W2O2Te3Se4Cl8 (space group Cc) was studied in r²SCAN+rVV10, where its volume equals 25.7 Å³/atom. In experiments on W2O2Te3Se4Cl8 (Cc), the volume is 25.97 Å³/atom (diffraction).